Calculated properties

When V₂CO (R3̄m) (ε_biax = +2% in the (0001) plane) is calculated with PBE, the density of states at the Fermi level is 0.558 states/eV per atom, the average Fermi velocity is 3.742 10⁵ m/s and the average in-plane normal stress (+ tensile, − compressive) is 8.968 GPa.
We ran PET-OMAD-S (machine-learned potential) on Cd₂STe (P3m1) and found that its volume per atom is 29.2 A^3/atom.
We ran PBEsol on ZrCo6Ge6 (P6/mmm) (+0.8% biaxial strain in the (11-20) plane) and found that its density of states within about 0.4 eV of the Fermi energy is 0.710 states/eV per atom.
When CsCl-type VMn ([001]–[110] shear strain: +5.4%) is calculated with PBEsol, the ⟨d_NN⟩ is 2.394 angstrom, the distance from manganese to the closest atom in its first coordination shell is 2.394 angstrom and the distance from Mn to its farthest first-shell neighbor is 2.519 angstrom.
We ran TPSS on TaNb₃O₈ (Pmmm) (remark: doubtful: it includes the strain energy of another functional's geometry) and found that its ΔH_f is -2.56 eV atom⁻¹.
We ran GFN1-xTB (tight binding) on tungsten disulfide (P6₃/mmc) (ε_biax = +3% in the (0001) plane) and found that its computed energy band gap is 1.19 eV. Experimentally, unstrained WS2 (2H, P63/mmc) has a band gap of 1.35 eV (single crystal, 300 K, indirect, optical absorption).
When Fe3Au (Pm-3m) is calculated with PBEsol (remark: doubtful), the average Fermi velocity is 3.414 10⁵ m/s.
When Mo2S3Te (Imm2) is calculated with PBE+D3(BJ), the hole effective mass (harmonic mean over directions) is 2.598 m_0.
When In2AlSb3 (I-4m2) (+1% biaxial strain in the (001) plane) is calculated with rev-vdW-DF2, the strain energy per atom is 1.207 meV atom⁻¹ and the average in-plane normal stress (+ tensile, − compressive) is 0.570 GPa.
When WMn (R3̄m) is calculated with r2SCAN (remark: not the ground state), the magnetization M is 1.19 μB per atom.
When a two-dimensional crystal of VSnS₂Se₂ is calculated with WC, the computed energy band gap is 0.00 eV.
We ran PBE+D3(BJ) on CdZnO2 (R3m) (+2% biaxial strain in the (0001) plane, other dimensions held) (remark: doubtful: the gap is so narrow that the bands may be crossed or inverted) and found that its computed E_g^dir is 0.031 eV.
When MgF2 (R-3m) is calculated with PBE+D3(BJ), the volume per atom is 11.4 A^3/atom. In the lab, MgF2 (P42/mnm) shows a volume of 10.73 Å³/atom (diffraction).
When PdCoB₂ (Pmn2₁) is calculated with PET-OMat-S (machine-learned potential), the volume per atom is 9.2 A^3/atom.
When ZrTaGe₂ (Pmmm) is calculated with PBE (remark: without LO-TO splitting), the top zone-centre optical mode is 280 cm-1.
We ran rigid-ion Morse (force field) on fluorite zirconia (at 4 GPa) (remark: without LO-TO splitting) and found that its top zone-centre optical mode is 728 cm-1. In the lab, ZrO2 (monoclinic, P21/c) at ambient pressure shows a highest zone-centre phonon of 757 cm⁻¹ (highest Raman-active mode, Raman spectroscopy).